Simulation summary

## (11$\bar{2}$0)-oriented AgGaNBr surface in R3m, 10.0 Å slab
HSE06 results
VBM depth below vacuum: 6.95 eV

## tetragonal Ba122
PBEsol results
ΔH$_{f}$: -0.57 eV atom⁻¹

## (100)-oriented polar orthorhombic zirconia surface, 8.0 Å slab
AM05 results
VBM depth below vacuum: 6.85 eV

## MoSn$_{3}$S$_{8}$ in R$\bar{3}$m, Br$_{\mathrm{S}}$ (next to 3 Sn), 12.5% Br doping
MS2 results
near-Fermi-level density of states (DOS, window half-width ≈ 0.4 eV): 0.334 states/eV per atom

## SnGe$_{2}$SiO$_{8}$ in P2
PBEsol results
lattice constant a: 4.372 Å
lattice parameter b: 5.377 Å
cell length c: 4.851 Å
calculated density: 6.118 g/cm³
mean NN distance: 1.846 Å
β (conventional cell): 90.75 degrees

## antimony telluride in R$\bar{3}$m, 2D sheet, 2 ML
PBE+D3(BJ) results
mean NN distance: 3.022 Å
thickness between the outermost atoms: 17.36 Å
average interlayer spacing: 9.992 Å

## (110)-oriented bismuth tantalate surface in I4$_{1}$/amd, 7.9 Å slab
PBEsol results
VBM depth below vacuum: 7.36 eV

## (110)-oriented silver indium sulfide surface in Pna2$_{1}$, 10.6 Å slab
PW91 results
calculated E$_{g}$: 0.81 eV
observed: bulk AgInS2 (Pna21): band gap 1.98 eV (300 K, polarized electroreflectance)

## HfSnS$_{2}$Se$_{2}$ in P2/m, 2D sheet, 1-layer slab
r2SCAN+D3(BJ) results
cleavage energy E$_{cl}$: 0.30 J/m^2

## (0001)-oriented hexagonal close-packed aluminum surface, 11.7 Å slab
AM05 results
work function Φ: 4.10 eV
observed: Al (fcc, Fm-3m): work function 4.2 eV (photoelectric)

## TiMoSi$_{2}$ in Pmn2$_{1}$
PBE results
remark: doubtful: it includes the strain energy of another functional's geometry
ΔH$_{f}$: -0.51 eV atom⁻¹

## Nb2Br3Cl5 in P1
PBE+D3(BJ) results
remark: doubtful
harmonic mean of the directional hole effective masses: 9.181 m0